compound	symmetry	case	theory	remark	top optical phonon [cm⁻¹]	measured
orthorhombic ordered CdSe0.5S0.25Te0.25	Cmmm	-	DFT (LDA)	without LO-TO splitting	199	-
tetragonal Mg5Au	P4/mmm	-	DFT (LDA)	without LO-TO splitting	265	-
orthorhombic TaVGa	Imma	-0.5% biaxial strain in the (100) plane	MACE-MPA-0 (machine-learned potential)	without LO-TO splitting	309	-
tetragonal ordered CuGa0.5Al0.5Se2	I-4	+5.4% shear strain between [110] and [001]	DFT-PBEsol	without LO-TO splitting	349	-
tetragonal YSc2GaO	P4/mmm	-	SevenNet-l3i5 (machine-learned potential)	without LO-TO splitting	324	-
tetragonal KNaLiVTe4	I-4	-	DFT-PBEsol	without LO-TO splitting	310	-
trigonal PbGe8Si3	P3m1	at 4 GPa	GFN1-xTB (tight binding)	without LO-TO splitting	409	-
rutile molybdenum(IV) oxide	P42/mnm	-	DFT (r2SCAN)	without LO-TO splitting	604	MoO2 (monoclinic, P21/c): highest zone-centre phonon 740 cm⁻¹ (film, Raman spectroscopy)
V5Pt	C2/m	-	PET-MAD-S 1.6 (machine-learned potential)	without LO-TO splitting	350	-
Ca2SnGeS4	P2/m	-	DFT-PBEsol	without LO-TO splitting	261	-
zircon-type gadolinium orthoarsenate	-	+1.12% shear strain between [110] and [001]	hybrid DFT (HSE06)	without LO-TO splitting	894	unstrained GdAsO4 (I41/amd): highest zone-centre phonon 887 cm⁻¹ (polarised Raman)
tetragonal CaPtN	P42/mmc	+1.5% biaxial strain in the (110) plane	PET-MAD-S 1.6 (machine-learned potential)	without LO-TO splitting	864	-